Calculations on ScNb2Si in P4/mmm with hybrid DFT (HSE06) yield an E_f of -0.29 eV per atom. Calculations on BaAuInGa2 in Imm2 with DFT (LDA) yield an E_f of -0.57 eV per atom. Calculations on KLiGeF6 in P312 with PET-MAD-S 1.6 (machine-learned potential) yield an E_f of -3.00 eV per atom. Calculations on Ag3Zn in I4/mmm with PET-OMat-S (machine-learned potential) yield an E_f of -0.04 eV per atom. Calculations on GaSiP in R3m with DFT (r2SCAN) yield an E_f of -0.32 eV per atom. Calculations on TaNb2MoP4 in Pmm2 with DFT (r2SCAN) yield an E_f of -0.98 eV per atom. Calculations on V2CGe in R-3m with r²SCAN+SOC yield an E_f of -0.47 eV per atom. Calculations on BaS3 in Aea2 with hybrid DFT (HSE06) yield an E_f of -1.19 eV per atom. Calculations on Sc2InC in R-3m with WC yield an E_f of -0.65 eV per atom. With DFT (r2SCAN), we obtain for HfNiPtPd in Pmmm an E_f of -0.84 eV per atom. Calculations on CuAsS in Pmn21 with DFT (r2SCAN) yield an E_f of -0.14 eV per atom. Measurements on CuAsS (Pnma) find a formation enthalpy of -64.11 kJ/mol (298 K, EMF with Cu+ solid electrolyte). With r²SCAN+SOC, we obtain for Sc3CuGa2AlGe2 in Amm2 an E_f of -0.67 eV per atom. Calculations on Cu2ZnGeTe4 in I-42m with DFT (LDA) (remark: doubtful: it includes the strain energy of another functional's geometry) yield an E_f of -0.13 eV per atom. Calculations on Fe2Zn2Ge in P-3m1 with hybrid DFT (HSE06) yield an E_f of 0.09 eV per atom. Calculations on MoPdSe4 in P21/c with hybrid DFT (HSE06) yield an E_f of -0.28 eV per atom. Calculations on Ta2C in P-31m with AM05 (remark: doubtful: it includes the strain energy of another functional's geometry) yield an E_f of -0.64 eV per atom. Measurements on Ta2C (P-3m1) find a formation enthalpy of -197.5 kJ/mol (298 K). With DFT (PBEsol), we obtain for roquesite (CuInS2) an E_f of -0.52 eV per atom. Experiment gives CuInS2 (I-42d) a formation enthalpy of -221.7 kJ/mol. Calculations on CdCo2P2 in I4/mmm with DFT (PBEsol) yield an E_f of -0.41 eV per atom. With DFT (LDA), we obtain for Al4Sn in I4/m an E_f of 0.11 eV per atom. Calculations on Mg6SnAl in P4/mmm with r²SCAN+SOC yield an E_f of -0.06 eV per atom. Calculations on Y2PdTe in R3m with rev-vdW-DF2 yield an E_f of -1.10 eV per atom. With DFT (LDA), we obtain for Ti3Ir2Pd in P4/mmm (remark: doubtful: it includes the strain energy of another functional's geometry) an E_f of -0.76 eV per atom. With DFT (PBEsol), we obtain for Zr2Ag3 in I4/mmm an E_f of -0.06 eV per atom. Calculations on HfNb3Sn2 in Amm2 with MACE-MPA-0 (machine-learned potential) yield an E_f of -0.19 eV per atom.